DFT results

When N5Ta3 in No. 63 is calculated with rMS-RPBEl, the computed bandgap is 1.31 eV. When the (100) surface of CaRuSn in P4/nmm (13.5 Å film) is calculated with TASK, the computed bandgap is 0.00 eV. We ran HISS on Pb3Se4Zn in No. 221 and found that its computed bandgap is 0.00 eV. When the BaCu2Se2(001) surface in No. 62 (t_film = 16.0 Å) is calculated with HSE06, the computed bandgap is 1.61 eV. Experimentally, bulk BaCu2Se2 (Pnma) has a band gap of 1.63 eV (diffuse reflectance). We ran HISS+SOC on the CsFH2Na2(010) surface in No. 71 (t_film = 9.2 Å) and found that its computed bandgap is 4.28 eV. When the Ca3In3Sn2(110) surface in No. 63 (t_film = 8.7 Å) is calculated with r²SCAN, the computed bandgap is 0.00 eV. We ran HSE06 on SrY4Se5 in C2/m and found that its computed bandgap is 0.00 eV. When N4NbTiZr2 in No. 99 is calculated with r2SCAN+SOC, the computed bandgap is 0.00 eV. When Cs2AlHF4 in P4/mmm is calculated with HSE06, the computed bandgap is 5.52 eV. We ran HSE06 on RhSi2Y2 in No. 12 and found that its computed bandgap is 0.00 eV. We ran MS-PBEl on the Mo6V(10-11) surface in No. 166 (t_film = 11.2 Å) and found that its computed bandgap is 0.00 eV. When InN6Sc2Y3 in No. 65 is calculated with HSE06, the computed bandgap is 1.46 eV.